crystal  symmetry  case  method  remark  E_vac − EF [eV]  measured
ordered Al₀.₇₅In₀.₂₅  I4/mmm, No. 139  (100) slab, 6.3 Å slab  DFT (r2SCAN)  -  4.5  -
NiAsSe  P2₁3, No. 198  (001) slab, 5.9 Å slab  DFT (PBE)  -  4.8  -
ZrCuSiAs  P4/nmm, No. 129  (100) slab, 3.6 Å slab  DFT (PBE)  -  4.8  -
Ag-Pd compound Ag₃Pd  Pm3̄m, No. 221  (111) slab, 9.4 Å slab  RPBE  -  4.3  -
NiAs-type platinum monobismuthide  P6₃/mmc, No. 194  (112̄0) slab, 6.5 Å slab  DFT (PBE)  -  4.5  -
Hf₃S₅Se  -  arsenic replacing sulfur (AsS) (site 1 of 2) in a sheet, with 20% arsenic  DFT (r2SCAN)  doubtful  6.4  -
B2 LiPd  -  (110) slab, 10.4 Å slab  DFT (r2SCAN)  -  3.9  -
niobium tungsten molybdenum sulfide Nb₂WMoS₈  Cm, No. 8  2D form, 1 ML  vdW-DF2  -  6.2  -
hcp copper  -  (0001) slab, 4.1 Å slab  revPBE  -  4.6  Cu (Fm-3m): work function = 4.4 eV (clean surface)
Zn-Ga-Al compound ZnGaAl  R3̄m, No. 166  (0001) slab, 6.9 Å slab  DFT (PBEsol)  -  4.2  -
ScAu2  -  (001) film, about 13 Å thick, with Li for the outermost Au  DFT (PBE)  -  3.0  -
Cu-Bi compound CuBi₂  I4/mcm, No. 140  (101) slab, 11.0 Å slab  DFT-LDA  -  4.3  -
Pt-Ni-Al compound Pt₃NiAl₆  P3m1, No. 156  (112̄0) slab, 6.2 Å slab  DFT (PBEsol)  -  4.7  -
cobalt nickel boride CoNiB₂  Amm2, No. 38  (010) slab, 5.7 Å slab  DFT (PBEsol)  -  5.0  -
delafossite PdCoO2  R-3m  (11-20) surface, 4.3 Å film  PBEsol+U  -  4.9  PdCoO2 (R-3m): work function = 7.8 eV (single crystal, (0001) face, scanning tunnelling microscopy)
TaC  -  (11-20) film, about 8 Å thick  PW91  -  4.1  -